Calculated properties

At the PET-OMat-S (machine-learned potential) level, InGa2P3 (P3m1) (-1% uniaxial strain along [0001]) shows an E(ε) − E(0) of 0.902 meV/atom and a uniaxial stress σ (positive in tension) of -1.281 GPa.

According to rVV10, PbSnH4 (No. 129) (remark: without LO-TO splitting) has a highest phonon wavenumber at q = 0 (without LO–TO splitting) of 1347 1/cm.

At the PBEsol level, CrTiNbN3 (No. 156) shows an atomic volume of 9.4 Å^3/atom.

According to PBE, GaInAsSb (No. 160) has a lattice parameter along the a axis of 4.387 Å, a lattice parameter c of 21.48 Å, a ρ of 5.305 g/cm³ and a nearest-neighbor distance averaged over all atoms of 2.590 Å.

According to PBE, Ba2ZrTiO6 (P4mm) (on the lattice of Pb2ZrTiO6) (remark: without LO-TO splitting) has a highest phonon wavenumber at q = 0 (without LO–TO splitting) of 775 1/cm.

Measurements on unstrained ZnSnF6 (R-3) find a volume of 13.55 Å³/atom (diffraction). At the PET-OMAD-S (machine-learned potential) level, zinc hexafluorostannate (No. 6) (-1.5% (100) biaxial strain) shows an atomic volume of 12.7 Å^3/atom.

In experiments on HfO2 (Fm-3m) at ambient pressure, the volume is 11.15 Å³/atom (diffraction). According to optB88-vdW, cubic HfO2 (Fm-3m) (at 16 GPa) has an atomic volume of 10.2 Å^3/atom.

At the rev-vdW-DF2 level, CrVAs2Cl2 (No. 187) shows a total magnetic moment per atom of 0.07 μB per atom.

According to PBE, cubic aluminium antimonide has a refractive index difference ne − no of 0.000.

At the EAM (force field) level, TaW2Ti (No. 47) shows an isotropic shear modulus μ (Hill approximation) of 95.95 GPa, a Young's modulus (Voigt–Reuss–Hill average) of 249.7 GPa, a Poisson's ratio (Voigt–Reuss–Hill average) of 0.301, a vL (polycrystal) of 4.773 km/s, an isotropic aggregate VS of 2.546 km/s and a θD^el of 331.1 K.

At the r²SCAN+D3(BJ) level, quicksilver (No. 191) (+1.6% [0001] uniaxial strain, lateral dimensions fixed) shows a mean Fermi velocity ⟨vF⟩ of 9.833 10⁵ m/s.

At the PBEsol level, trigonal dilithium hexafluorozirconate (+0.5% (0001) biaxial strain) shows a (0001) out-of-plane strain of -0.368 %.

At the vdW-DF2 level, Sc2TeSe (No. 156) (-1.6% (0001) biaxial strain) (remark: doubtful: the average over energy may be far from the value at the Fermi level itself, and can even change the other way) shows a mean density of states in a window of roughly ±0.4 eV centred on EF of 0.601 states/eV per atom.

At the r²SCAN level, PtCoNi6 (R-3m) (remark: doubtful: it includes the strain energy of another functional's geometry) shows an E_f of 0.06 eV/atom.

At the r²SCAN level, a 2D sheet of zirconium disulphide (+4% uniaxial strain along the shortest lattice vector, other dimensions fixed) shows an electron affinity (EA) of 5.15 eV.

At the MACE-MPA-0+D3(BJ) (machine-learned potential) level, In2GeSnO7 (Cm) shows a lowest zone-center optical phonon frequency (negative if imaginary) of 77.44 1/cm.

At the LDA (VWN) level, Hg2PCl (P3m1) shows a mean density of states in a window of roughly ±0.2 eV centred on EF of 0.165 states/eV per atom.

According to PBE, BaSr2Zr3O9 (No. 164) has an E_f of -3.25 eV/atom.

According to PBE, Pt2Al9 (No. 14) ((001) in-plane biaxial strain of +2.25%, no out-of-plane cell relaxation) has a mean density of states in a window of roughly ±0.4 eV centred on EF of 0.288 states/eV per atom.

At the PBE+D3(BJ) level, KSr2AsCl2 (P-6m2) shows an atomic volume of 31.1 Å^3/atom.

At the HSE06@PBE level, K2TeBr3I3 (No. 160) shows a calculated min. direct gap of 2.512 eV.

According to BLYP, IrPtNi2Si4 (No. 6) has a mean density of states in a window of roughly ±0.2 eV centred on EF of 0.260 states/eV per atom.

At the PBEsol level, CuNiAl (No. 47) shows an atomic volume of 13.9 Å^3/atom.

According to PW91, a 2D sheet of GeSSe (remark: without LO-TO splitting) has a highest phonon wavenumber at q = 0 (without LO–TO splitting) of 352 1/cm.

According to GFN1-xTB (tight binding), AuB3As3 (No. 6) (remark: without LO-TO splitting) has a highest phonon wavenumber at q = 0 (without LO–TO splitting) of 1051 1/cm.

At the PBE+D3(BJ) level, hexagonal lanthanum(III) oxide (No. 164) (-1.5% (0001) biaxial strain) shows an E(ε) − E(0) of 5.580 meV/atom and a half-trace of the in-plane stress tensor (compression negative) of -3.642 GPa.

According to AM05, Cd3PbSe4 (No. 38) (remark: doubtful: the gap is so narrow that the bands may be inverted) has an average electron effective mass of 0.18 m_0.

At the PBE level, Mg2CdZn2O5 (No. 160) (+2% axial strain in the [11-20] direction) shows a strain averaged over the two transverse directions of -0.697 %.

According to PBE, AlBN2 (No. 160) (-2% (0001) biaxial strain) (remark: doubtful) has a directional harmonic mean hole mass ⟨1/mh*⟩⁻¹ of 0.746 m_0.

According to r²SCAN, CoPtAl2 (No. 123) has a mean density of states in a window of roughly ±0.2 eV centred on EF of 0.283 states/eV per atom, a mean Fermi velocity ⟨vF⟩ of 7.881 10⁵ m/s, a spin polarization near the Fermi level of 20.12 % and a largest atomic spin magnetic moment of 1.030 μ_B.

According to PBE, Ge3SiO8 (No. 10) (-0.8% axial strain in the [001] direction) has a lattice parameter along the a axis of 4.432 Å, a unit-cell parameter b of 2.858 Å, a lattice parameter c of 8.789 Å, a ρ of 5.577 g/cm³, a nearest-neighbor distance averaged over all atoms of 1.853 Å and a shortest bond length from Ge to its first coordination sphere of 1.875 Å.

At the PBEsol level, YInAl2O6 (No. 155) (remark: without LO-TO splitting) shows a highest phonon wavenumber at q = 0 (without LO–TO splitting) of 742 1/cm.